DFT results

DFT (LDA) gives chalcopyrite zinc tin diarsenide a bulk modulus of 64 GPa.
DFT-PBEsol predicts that Sr5SnSe6 (space group C2/m, monoclinic) has a bulk modulus of 47 GPa.
SevenNet-l3i5 (machine-learned potential) gives MgSn4Se5 (space group C2/m, monoclinic) a bulk modulus of 47 GPa.
PET-OMat-S (machine-learned potential) predicts that Cd5S3Te2 (space group Imm2) has a bulk modulus of 44 GPa.
DFT-r2SCAN predicts that Sc6CuTe2 (space group P-62m, hexagonal) has a bulk modulus of 76 GPa.
SevenNet-l3i5+D3(BJ) (machine-learned potential) gives Sr2CaO3 (space group P-3m1) a bulk modulus of 91 GPa.
DFT-r2SCAN gives V2Ni8AlGa (space group P-1) a bulk modulus of 211 GPa.
DFT-PBEsol gives Mg8ScPt6 (space group R-3, rhombohedral) a bulk modulus of 95 GPa.
PET-OMat-S (machine-learned potential) gives Pt4NiAu (space group P4/mmm, tetragonal) a bulk modulus of 210 GPa.
Stillinger-Weber (force field) gives Cd3HgSe2S2 (space group Amm2, orthorhombic) a bulk modulus of 58 GPa.
DFT-r2SCAN predicts that GaAl3Sb2As2 (space group Amm2) has a bulk modulus of 63 GPa.
DFT-PBEsol predicts that Sn2Si5C (space group I-4, tetragonal) has a bulk modulus of 93 GPa.
PET-MAD-S 1.6 (machine-learned potential) gives Cu4ScInAl2Se8 (space group Amm2) a bulk modulus of 64 GPa.
DFT-PBEsol gives Al2SSe2 (space group Cm) (remark: doubtful: it relaxed to a cell whose proportions differ from the given one's by over 8%) a bulk modulus of 31 GPa.
DFT-PBEsol predicts that HfZr5In4 (space group P4/mmm) has a bulk modulus of 103 GPa.
DFT-HSE06 predicts that KRb5Au2Br4 (space group C2/m) has a bulk modulus of 11 GPa.
PET-OMat-S (machine-learned potential) gives In2NSb (space group Pmc2_1, orthorhombic) a bulk modulus of 60 GPa.
SevenNet-0+D3(BJ) (machine-learned potential) gives MgCdI4 (space group P2/m) a bulk modulus of 17 GPa.
DFT-PBEsol predicts that FeZn2 (space group I4_1/amd, tetragonal) has a bulk modulus of 133 GPa.
DFT-r2SCAN gives HfIr3 (space group Pm-3m, cubic) a bulk modulus of 300 GPa. Experiment gives HfIr3 (Pm-3m) a bulk modulus of 297.9 GPa (sound velocity).
DFT-PBEsol predicts that CoAg2Cu3 (space group P-3m1) has a bulk modulus of 153 GPa.
DFT-PBEsol predicts that FeCoPd2P2 (space group P-4m2, tetragonal) has a bulk modulus of 212 GPa.
rVV10 gives InSe2 (space group C2/m, monoclinic) a bulk modulus of 34 GPa.
DFT-PBEsol gives Zr4Pt4SnGeSi2 (space group Pm) a bulk modulus of 160 GPa.